Simulation summary

tetragonal Sb2Ga3P5 in I-4m2, no. 119 by GGA-PBE => calculated density 4.218 g/cm^3, mean nearest-neighbor separation 2.476 angstrom, cell parameter a 3.893 angstrom, unit cell dimension c 31.56 angstrom, ⟨d⟩ from the Sb site to its 4 NNs 2.708 angstrom
bct tin in I4/mmm, no. 139 by GGA-PBEsol => calculated density 7.463 g/cm^3, mean nearest-neighbor separation 3.284 angstrom, cell parameter a 3.494 angstrom, unit cell dimension c 4.326 angstrom, ⟨d⟩ from the Sn site to its 12 NNs 3.354 angstrom; vs experiment: a = 3.182, c = 5.831 Å (diffraction); Sn (white tin, I41/amd): density = 7.28 g/cm³ (293 K)
anatase-type ZrO2 in I41/amd by GGA-PBE => calculated density 4.674 g/cm^3, mean nearest-neighbor separation 2.084 angstrom, cell parameter a 4.032 angstrom, unit cell dimension c 10.77 angstrom, ⟨d⟩ from the Zr site to its 6 NNs 2.111 angstrom; vs experiment: ZrO2 (baddeleyite, P21/c): density = 5.826 g/cm³
tetragonal ordered ZnSe0.4Te0.6 in I-4m2, no. 119 by GGA-PBEsol => calculated density 5.613 g/cm^3, mean nearest-neighbor separation 2.532 angstrom, cell parameter a 4.181 angstrom, unit cell dimension c 29.37 angstrom, ⟨d⟩ from the Zn site to its 4 NNs 2.556 angstrom
orthorhombic lanthanum gallate in Imma, no. 74 by GGA-PBEsol => calculated density 7.279 g/cm^3, mean nearest-neighbor separation 2.055 angstrom, cell parameter a 5.468 angstrom, b-axis lattice constant 7.739 angstrom, unit cell dimension c 5.534 angstrom, shortest interatomic distance involving Ga 1.974 angstrom; vs experiment: LaGaO3 (perovskite, Pnma): density = 7.208 g/cm³ (from unit-cell volume)
bcc potassium metal by GGA-PBEsol => calculated density 0.918 g/cm^3, mean nearest-neighbor separation 4.513 angstrom, cell parameter a 5.211 angstrom, ⟨d⟩ from the K site to its 8 NNs 4.513 angstrom; vs experiment: density = 0.86 g/cm³ (cubic, 293 K), a = 5.344 Å
CoCu in Pmmn by GGA-PBEsol => calculated density 9.382 g/cm^3, mean nearest-neighbor separation 2.421 angstrom, cell parameter a 2.484 angstrom, b-axis lattice constant 3.479 angstrom, unit cell dimension c 5.018 angstrom, ⟨d⟩ from the Co site to its 12 NNs 2.474 angstrom
ZnPbSSe in R3m by GGA-PBE => calculated density 5.815 g/cm^3, mean nearest-neighbor separation 2.568 angstrom, cell parameter a 3.950 angstrom, unit cell dimension c 24.32 angstrom, ⟨d⟩ from the Zn site to its 6 NNs 2.990 angstrom
LaBiAl2O6 in Imm2 by r²SCAN => calculated density 7.540 g/cm^3, mean nearest-neighbor separation 1.985 angstrom, cell parameter a 5.371 angstrom, b-axis lattice constant 7.543 angstrom, unit cell dimension c 5.412 angstrom, ⟨d⟩ from the Bi site to its 5 NNs 2.380 angstrom
ReSeTe in P-6m2 by PBE+D3(BJ) => calculated density 10.07 g/cm^3, mean nearest-neighbor separation 2.614 angstrom, cell parameter a 3.396 angstrom, unit cell dimension c 12.97 angstrom, ⟨d⟩ from the Re site to its 6 NNs 2.614 angstrom
cubic lead titanium oxide, started as Pmmm by GGA-PBEsol => calculated density 8.353 g/cm^3, mean nearest-neighbor separation 2.122 angstrom, cell parameter a 3.920 angstrom, shortest interatomic distance involving Pb 2.772 angstrom; vs experiment: a = 3.961 Å (cubic perovskite); PbTiO3 (P4mm): density = 7.9 g/cm³ (single crystal)
hexagonal Hg3Mg3As2P in P-6, no. 174 by GGA-PBE => calculated density 7.277 g/cm^3, mean nearest-neighbor separation 2.800 angstrom, cell parameter a 7.306 angstrom, unit cell dimension c 4.223 angstrom, ⟨d⟩ from the Mg site to its 11 NNs 3.133 angstrom